Simulation summary

compound & symmetry & case & method & remark & calculated band gap [eV] & observed \\
\hline
IrRu$_{5}$ & P$\bar{6}$2m & (10$\bar{1}$0) surface, 8.1 Å slab & r2SCAN+SOC & - & 0.00 & - \\
Mn3PtS8 & R-3m & sheet, 2 layers & r2SCAN meta-GGA & - & 0.63 & - \\
Bi$_{2}$InTe$_{4}$ & R$\bar{3}$m & isolated sheet, number of layers: 1 & rVV10 & - & 0.00 & - \\
SnPdTe$_{4}$ & P2$_{1}$/c & - & DFT (PBEsol) & - & 0.00 & - \\
Al$_{5}$Fe & Pmma & - & HSE06 hybrid DFT & - & 0.00 & - \\
TaMoSe4 & Pmma & sheet, 4 layers & HSE06+D3(BJ) & - & 0.00 & - \\
V$_{2}$Ca$_{3}$O$_{8}$ & R$\bar{3}$m & - & MN12-SX & - & 5.43 & V2Ca3O8 (R3c): optical gap 3.55 eV (powder, UV-vis diffuse reflectance onset) \\
CdHg2ZnS4 & P3m1 & (11-20) surface, 10.1 Å film & GAM & - & 1.40 & - \\
WTa$_{2}$ZrC$_{4}$ & I$\bar{4}$m2 & (100) surface, 11.2 Å slab & HSE06 hybrid DFT & - & 0.00 & - \\
CoNb$_{3}$Hf$_{3}$Sb$_{2}$ & P$\bar{6}$2m & - & DFT-LDA & - & 0.00 & - \\
Fe2PtCo4Ni2 & C2/m & - & PBEsol+DMFT & - & 0.00 & - \\
AlGa$_{2}$Rh$_{4}$Y & R$\bar{3}$m & (10$\bar{1}$0) surface, 6.2 Å slab & HSE06 hybrid DFT & - & 0.00 & - \\
Fe$_{2}$ThGe$_{2}$ & I4/mmm & (101) surface, 11.3 Å slab & HSE06 hybrid DFT & - & 0.00 & - \\
ZrTaCSn & P$\bar{3}$m1 & (10$\bar{1}$0) surface, 11.4 Å slab & HSE06 hybrid DFT & - & 0.00 & - \\
Ga$_{3}$NPAs & Imm2 & (010) surface, 7.4 Å slab & MS2 & doubtful: the gap is so narrow that the bands may be crossed or inverted & 0.12 & - \\
CuAsF$_{5}$ & C2/c & isolated sheet, number of layers: 1 & r2SCAN+D3(BJ) & not the ground state & 1.49 & - \\
Bi$_{2}$Ti & Fddd & (100) surface, 8.6 Å slab & rev-vdW-DF2 & - & 0.00 & - \\
Pt$_{2}$YMgSi$_{2}$ & P$\bar{3}$m1 & (11$\bar{2}$0) surface, 4.2 Å slab & r2SCAN+SOC & - & 0.00 & - \\
Sn$_{5}$CdTe$_{5}$S & Cm & - & GW (G0W0 from r2SCAN) & - & 0.43 & - \\
MoGaO$_{4}$F & P4/nmm & (100) surface, 6.8 Å slab & HSE06 hybrid DFT & - & 5.11 & - \\
Zn$_{8}$N$_{4}$HF$_{3}$ & C222 & - & r2SCANh & - & 2.37 & - \\
CaLiAs & P4/nmm & - & r2SCAN meta-GGA & - & 1.39 & - \\
GeC & P4$_{2}$/mnm & - & HSE06 hybrid DFT & - & 3.05 & - \\
CuAgLa$_{2}$ & P4/mmm & (110) surface, 5.2 Å slab & WC & - & 0.00 & - \\